[r²SCAN+rVV10] DyBO3 (dysprosium borate) (C2/c): bulk modulus = 187 GPa
[r²SCAN+rVV10] VMoO5 (P4/n): volume = 12.7 Å³ per atom [measured: volume = 13.30 Å³/atom (diffraction)]
[r²SCAN+rVV10] AgAl3S5 (P21): density = 3.06 g/cm³, energy above competing phases = 46 meV/atom, cohesive energy = 4.36 eV/atom
[DFT (r2SCAN)] NaSbF6 (sodium hexafluoroantimonate) (Fm-3m): bulk modulus = 25 GPa
[PBEsol+DMFT at 600 K, paramagnetic] FeCl2 (ferrous chloride) (C2/m): largest instantaneous local moment along one axis by DMFT = 3.89 μB, paramagnet's largest lasting local moment along one axis by DMFT = 3.9 μB, gap of the paramagnet by DMFT = 3.9 eV
[DFT (r2SCAN)] TlCr3V2S8 (Cm): density = 4.59 g/cm³, energy above competing phases = 0 meV/atom, cohesive energy = 4.33 eV/atom
[r²SCAN+U] Cu3FeF6 (P-31m): largest atomic moment = 4.03 μB, magnetisation = 0.00 T, lead of parallel spins over the best other order = -10 meV per magnetic atom
[DFT (r2SCAN)] RhH (rhodium monohydride) (Fm-3m): density = 10.63 g/cm³, energy above competing phases = 68 meV/atom, cohesive energy = 3.84 eV/atom, states at Fermi level = 0.50 per eV per atom
[PBEsol+U+V] PtAuF6 (C2/c), element: Au: mean U by linear response = 5.27 eV, mean V to the ligands by linear response = 0.88 eV, d share of the valence-band top by PBEsol+U+V = 27 %
[DFT (r2SCAN)] CeMgNi4 (F-43m): net moment = 0.00 μB per atom
[DFT (r2SCAN)] LuHf2TaO8 (P2): density = 9.40 g/cm³, energy above competing phases = 51 meV/atom, cohesive energy = 7.59 eV/atom
[DFT (r2SCAN)] LiAlO2 (lithium aluminate) (I-42d): density = 2.72 g/cm³, cohesive energy = 5.65 eV/atom [measured: LiAlO2 (phase not stated): density = 2.554 g/cm³]
[DFT (r2SCAN)] ThCo2As2 (I4/mmm): largest atomic moment = 1.15 μB, magnetisation = 0.00 T, size of the spin polarisation at Fermi level = 0.0 %, lead of parallel spins over the best other order = -29.9 meV per magnetic atom
[DFT (PBE)] MnSe (Pm-3m): largest atomic moment = 3.80 μB, magnetisation = 0.00 T, size of the spin polarisation at Fermi level = 0.0 %, lead of parallel spins over the best other order = -101 meV per magnetic atom
[DD-r²SCANH with spin-orbit coupling] Rb2TiSb2S6 (R-3): excess of the least direct gap over the band gap by DD-r2SCANH = 0.04 eV
[DFT (r2SCAN)] Sc2CoAl4Si2 (I4/mmm): bulk modulus = 110 GPa